Benchmark for La10Ga5Br4 (I4/mcm)

Volume: lab: 28.77 Å³/atom (diffraction) | calculated: r2SCAN+rVV10 28.54 Å³/atom